Computed values

Compound	Space group	System	Functional	Computed energy gap [eV]	experiment
Ge3C2	Imm2	(110) surface, 11.4 Å film	DFT-HSE06	0.59	-
SnZnAgNaS4	I-4, no. 82	-	DFT-r2SCAN	1.35	-
GaAlNP	P3m1	(11-20) surface, 7.0 Å film	HSE06+D3(BJ)	2.02	-
Cu4Pd4Mn	-	slab cut parallel to the (110) plane, around 11 Å in thickness, indices relative to the ordered structure's axes, outermost Cu exchanged for Au	DFT-PBEsol	0.00	-
Bi4Pt2Rh	C2/m, no. 12	-	vdW-DF2	0.00	-
In5N2P3	Cm, no. 8	(010) surface plane, thickness t = 3.9 Å	r2SCAN+D4	1.90	-
NbTaSi	Fmmm, no. 69	(110) surface plane, thickness t = 8.8 Å	vdW-DF2	0.00	-
Ti2TaO6	P4_2/mnm, no. 136	(001) surface plane, thickness t = 17.9 Å	r2SCAN+D3(BJ)-ATM	0.00	-
Be8Rb2As5P	P2/m, no. 10	-	CAM-B3LYP	3.35	-
InNi4Sb	Cmcm, no. 63	(110) surface plane, thickness t = 10.9 Å	v2-sregTM	0.00	-
In3Te	R-3m, no. 166	(11-20) surface plane, thickness t = 8.2 Å	DFT-HSE06	0.00	-
LaFeCoB2	I-4m2	-	DFT-HSE06	0.00	-
CrMo2	P-3m1, no. 164	(0001) surface plane, thickness t = 5.3 Å	DFT-r2SCAN	0.00	-
AgAu2RhSc4	R-3m, no. 166	(11-20) surface plane, thickness t = 4.7 Å	DFT-HSE06	0.00	-
W2TaZrC4	P2_1/m, no. 11	(010) surface plane, thickness t = 4.7 Å	DFT-HSE06	0.00	-
Zn2Cu2PdTi2	R-3m, no. 166	-	PBEsol+SOC	0.00	-
CuPt2Co	P4/mmm, no. 123	(110) surface plane, thickness t = 7.6 Å	DFT-PBEsol	0.00	-
AlIrSc2	P4/mmm, no. 123	-	DFT-HSE06	0.00	-
Nb2VC2	-	(001) film, about 11 Å thick (on the ordered crystal's own axes), with W for the outermost V	MS-B86bl	0.00	-
stannite HgCu2SiTe4	-	-	HSE12	1.07	-
Au2CaSiSe4	I222, no. 23	-	r2SCANh	1.72	-
Ni3RhSi2	Pmc2_1, no. 26	(010) surface plane, thickness t = 20.7 Å	DFT-HSE06	0.00	-
Sr3BaSb2O	I4mm, no. 107	-	DFT (LDA)	0.74	-
SrBa	P-3m1, no. 164	(10-10) surface plane, thickness t = 11.0 Å	MS0	0.00	-
ScAlNa2Te4	P2/m, no. 10	-	DFT-PBEsol	0.00	-
Ni2CaSiAs	I4mm, no. 107	(100) surface plane, thickness t = 6.0 Å	r2SCAN+rVV10	0.00	-
CdZnSe2	R3m	(11-20) surface, 8.3 Å film	DFT-HSE06	2.51	bulk CdZnSe2 (alloy, F-43m): band gap 2.1 eV (experimental value quoted from Adachi's 2009 compilation)
LaCrF6	Fm-3m	(001) surface, 8.4 Å film	HSE12s	6.45	-
ScRbGeBr6	P312, no. 149	(11-20) surface plane, thickness t = 7.0 Å	sX-LDA	3.78	-
HgKSe	C2/m, no. 12	(001) surface plane, thickness t = 7.2 Å	DFT-PBEsol	0.92	-
ZrSc2Mg2	-	slab cut parallel to the (001) plane, slab thickness of about 11 Å, surface indexed in the ordered cell	DFT-r2SCAN	0.00	-
PtCaGe	P2_1/c, no. 14	(001) surface plane, thickness t = 13.9 Å	HISS	0.00	-